Simulation summary

tetragonal intermetallic TiAg (space group P4/nmm) by GGA-PBEsol => density 7.880 g/cm^3, mean nearest-neighbour distance 2.752 angstrom, a 3.226 angstrom, lattice constant c 6.307 angstrom, mean bond length between the Ag site and its 14 nearest neighbours 2.959 angstrom [measured: a = 2.903 Å]
HfNbC2 (space group P4/mmm) by r²SCAN => E<sub>f</sub> -0.92 eV/atom
B2 TiRu (space group Pm-3m) by GGA-PBEsol => E<sub>f</sub> -0.75 eV/atom [measured: formation enthalpy = -154 kJ/mol (by calorimetry)]
rock salt rubidium fluoride (space group Fm-3m) by GGA-PBEsol => a 5.609 angstrom, density 3.932 g/cm^3, mean nearest-neighbour distance 2.804 angstrom, average nearest-neighbor distance around F (CN = 6) 2.804 angstrom [measured: a = 5.63 Å (NaCl structure, x-ray diffraction), density = 3.74 g/cm³ (rock-salt)]